Computed values

Fe5Ge2B (I4/mcm, no. 140) | r²SCAN | V/N 11.3 Å3/atom
Mg3ZnSe4 (P-43m) | r²SCAN+rVV10 | V/N 25.1 Å3/atom
fcc Ge, spin polarization neglected | r²SCAN | V/N 19.1 Å3/atom; vs observed: Ge (Fd-3m): volume 22.64 Å³/atom (298 K, diffraction)
Ga2MoTi3 (P-3m1, no. 164) | r²SCAN | V/N 15.5 Å3/atom